Simulation summary

When Na2LaScSeS3 (space group Pm, #6) (-1% equibiaxial strain in (010)) is calculated with HSE, the volume is 23 Å³ per atom.
We ran rVV10 on palladium diselenide (space group P2_1/c, #14) (-2% equibiaxial strain in (001)) and found that its volume is 23 Å³ per atom. In experiments on unstrained PdSe2 (Pbca), the volume is 21.20 Å³/atom (diffraction).
We ran r²SCAN on Sr2RuTlO6 (space group Fm-3m) (remark: not the ground state) and found that its volume is 14 Å³ per atom.
When barium bismuth oxide (BaBi2O4) (space group C2/m, #12) (+1.2% equibiaxial strain in (100)) is calculated with LDA, the volume is 18 Å³ per atom.
When Ru3ZnGa2 (space group P4/mmm) is calculated with r²SCAN, the volume is 13 Å³ per atom.
When CaMg3Rh4N4 (space group I4/mmm) is calculated with HSE, the volume is 13 Å³ per atom.
When 3R-tungsten disulfide is calculated with CHGNet 0.3.0+D3(BJ) (machine-learned potential), the volume is 18 Å³ per atom. Experiment gives WS2 (R3m) a volume of 17.74 Å³/atom (diffraction).
We ran HSE on Ca2Sn4Se5S (space group Cmmm, #65) and found that its volume is 27 Å³ per atom.